Calculated properties

Cs2ClI (R-3m) / DFT-LDA / calculated band gap 3.84 eV
orthorhombic ordered In<sub>0.5</sub>Al<sub>0.5</sub>N (Pmn2<sub>1</sub>), (100)-oriented surface, film thickness 6.6 Å / HSE06@PBE / calculated band gap 2.41 eV [measured: In0.5Al0.5N (alloy, wurtzite, P63mc): optical gap 2.56 eV (film, sputtered on sapphire, degenerate n-type 10^20-10^21 cm-3, Burstein-Moss shifted)]
rock-salt YN (Fm-3m) / HSE06@PBE / calculated band gap 1.26 eV [measured: band gap 1.5 eV]
trigonal ordered Mg<sub>0.5</sub>Zn<sub>0.5</sub>O (P3m1), (11-20)-oriented surface, film thickness 4.9 Å / GGA-PBE / calculated band gap 2.20 eV [measured: Mg0.5Zn0.5O (alloy, P63mc): band gap 4.5 eV (film)]
rock salt TeYb, (001)-oriented surface, film thickness 15.6 Å / r2SCAN+D4 (remark: 4f levels left out) / calculated band gap 1.87 eV [measured: bulk TeYb (Fm-3m): band gap 2.0 eV]
chalcopyrite AgInS2 (I-42d), (110) surface, 4.1 Å film / HSE06@PBE / calculated band gap 3.02 eV [measured: bulk AgInS2 (I-42d): band gap 1.87 eV (300 K)]
sphalerite-type CdTe / revPBE+D3(BJ) / calculated band gap 0.82 eV [measured: band gap 1.43 eV (zincblende, 298 K)]
zinc blende BP (F-43m) / HSE06 hybrid DFT / calculated band gap 2.05 eV [measured: band gap 2.0 eV (zinc blende)]
RbAlHf2S4O2 (Cmmm) / DFT-LDA / calculated band gap 0.18 eV
wurtzite CSi, (10-10)-oriented surface, H-passivated thin film, t = 13.4 Å / HSE06@PBE / calculated band gap 3.58 eV [measured: bulk CSi (2H, P63mc): band gap 3.3 eV]
ordered Hf<sub>0.5</sub>Zr<sub>0.5</sub>O<sub>2</sub>, thin film exposing the (010) face, around 10 Å in thickness, indices relative to the ordered structure's axes, outermost O exchanged for S / r2SCAN meta-GGA / calculated band gap 2.70 eV
monoclinic Mg<sub>2</sub>O<sub>3</sub>Zn (C2/m) / PBE+D3(BJ) / calculated band gap 2.76 eV
monoclinic MoS<sub>6</sub>W<sub>2</sub> (Cm), free-standing 2D crystal, 2 layers thick / HSE06@PBE / calculated band gap 1.82 eV
cubic ordered Mg<sub>2</sub>Si<sub>0.25</sub>Ge<sub>0.75</sub> (Pm-3m) / PBE0 / calculated band gap 1.16 eV
wurtzite BeO (P63mc), (11-20) surface, 10.8 Å film / HSE06@PBE / calculated band gap 7.65 eV [measured: bulk BeO (P63mc): band gap 10.6 eV]
trigonal NaSbTe<sub>2</sub> (P3m1), (11-20)-oriented surface, film thickness 15.6 Å / HSE06@PBE (remark: doubtful: the cells may differ in a second way, such as a distortion that only some of them made, so their differences needn't come from the stated change) / calculated band gap 1.43 eV [measured: bulk NaSbTe2 (alloy, Fm-3m): band gap 0.47 eV]
Hf3S5Te (R3), sheet, 2 layers / HSE06@PBE / calculated band gap 1.48 eV
HfTiGeSi3, (100) film, about 9 Å thick (on the ordered crystal's own axes), with Sn for the outermost Ge / r2SCAN meta-GGA / calculated band gap 0.00 eV
In, thin film exposing the (001) face, thickness ~12 Å, Fe replacing the outermost In atoms / GGA-PBEsol / calculated band gap 0.00 eV
orthorhombic B<sub>4</sub>Nb<sub>2</sub>ScV (Amm2), (010)-oriented surface, film thickness 6.6 Å / GGA-PBE / calculated band gap 0.00 eV
wurtzite OZn, (10-10)-oriented surface, film thickness 11.4 Å / GGA-PBE / calculated band gap 0.90 eV [measured: bulk OZn (hexagonal, P63mc): band gap 3.3 eV]
CdHgZn2S4 (P3m1), (11-20) surface, 4.0 Å film / HSE06@PBE / calculated band gap 3.16 eV
monoclinic Ge<sub>2</sub>O<sub>6</sub>Ti (C2/c) / HSE06 hybrid DFT / calculated band gap 4.94 eV
tetragonal Heusler FeRh<sub>2</sub>Sb / GGA-PBE / calculated band gap 0.00 eV
rhombohedral ordered InP<sub>0.8</sub>Sb<sub>0.2</sub> (R3m) / vdW-DF-cx / calculated band gap 0.00 eV
orthorhombic ordered W<sub>0.5</sub>Mo<sub>0.5</sub> (Cmmm), (100)-oriented surface, film thickness 6.3 Å / DFT-LDA / calculated band gap 0.00 eV
orthorhombic ordered Hg<sub>0.4</sub>Zn<sub>0.6</sub>Se<sub>0.2</sub>Te<sub>0.8</sub> (Imm2), (010)-oriented surface, film thickness 4.3 Å / DFT-LDA / calculated band gap 1.09 eV
alpha-Zr (P6<sub>3</sub>/mmc), (0001)-oriented surface, film thickness 12.9 Å / r2SCAN meta-GGA / calculated band gap 0.00 eV [measured: bulk Zr (hexagonal, P63/mmc): band gap 0 eV (a metal, no gap)]
Fe3Co2 (I4/mmm) / GGA-PBEsol / calculated band gap 0.00 eV
monoclinic Cl<sub>3</sub>GeRb (P2<sub>1</sub>/m) / DFT-LDA / calculated band gap 3.48 eV [measured: optical gap 3.9 eV (powder, UV-visible absorption edge)]
hexagonal MoN<sub>4</sub>Nb<sub>2</sub>Ti (P-6m2), (11-20)-oriented surface, film thickness 7.3 Å / r2SCAN meta-GGA / calculated band gap 0.00 eV
rhombohedral Al<sub>2</sub>Bi<sub>3</sub>Ga<sub>3</sub>O<sub>12</sub> (R3) / PBE0@PBE / calculated band gap 3.86 eV